Crystal & Symmetry & Case & measured & Theory & Result \\
\hline
SrSiCO & P3m1, trigonal & - & - & DFT-LDA & calculated density 3.602 g cm⁻³; mean nearest-neighbour distance 1.992 Å; unit-cell parameter a 3.540 Å; unit-cell parameter c 6.106 Å; mean distance d$_{avg}$ of the 4 nearest atoms from the Sr site 2.438 Å \\
antimony (Sb) & Pm$\bar{3}$m, cubic & initial space group: Pm-3m & a = 3.16 Å (diffraction); Sb (R-3m): density 6691 kg/m³ (293 K) & PBE+D3(BJ) & calculated density 7.105 g cm⁻³; mean nearest-neighbour distance 3.053 Å; unit-cell parameter a 3.053 Å; shortest Sb nearest-neighbor distance 3.053 Å \\
Zn$_3$InAlO$_6$ & R3m, rhombohedral & - & - & DFT (PBE) & calculated density 5.489 g cm⁻³; mean nearest-neighbour distance 1.977 Å; unit-cell parameter a 3.295 Å; unit-cell parameter c 41.89 Å; mean distance d$_{avg}$ of the 5 nearest atoms from the Al site 1.900 Å \\
Sn$_2$PbSi$_5$ & Cmm2, orthorhombic & - & - & DFT (r2SCAN) & calculated density 4.750 g cm⁻³; mean nearest-neighbour distance 2.489 Å; unit-cell parameter a 8.245 Å; lattice constant b 8.363 Å; unit-cell parameter c 5.932 Å; mean distance d$_{avg}$ of the 4 nearest atoms from the Pb site 2.695 Å \\
half-Heusler yttrium platinum bismuthide & - & - & a = 6.651 Å (single crystal) & DFT (PBEsol) & calculated density 11.14 g cm⁻³; mean nearest-neighbour distance 2.879 Å; unit-cell parameter a 6.648 Å; mean distance d$_{avg}$ of the 4 nearest atoms from the Y site 2.879 Å \\
Na & P63/mmc & - & density 1.0095 g/cm³ (hcp, 5 K) & DFT (PBEsol) & calculated density 1.049 g cm⁻³ \\
Sc$_2$YLuO$_6$ & P3m1, trigonal & - & - & DFT (PBEsol) & calculated density 6.317 g cm⁻³; mean nearest-neighbour distance 2.145 Å; unit-cell parameter a 3.483 Å; unit-cell parameter c 11.25 Å; mean distance d$_{avg}$ of the 7 nearest atoms from the Sc site 2.252 Å \\
tetragonal Ba$_2$O$_6$RuSn & P4/mmm, No. 123 & - & - & DFT (PBEsol) & calculated density 7.325 g cm⁻³; mean nearest-neighbour distance 2.181 Å; unit-cell parameter a 4.025 Å; unit-cell parameter c 8.262 Å; mean distance d$_{avg}$ of the 6 nearest atoms from the Ru site 2.018 Å \\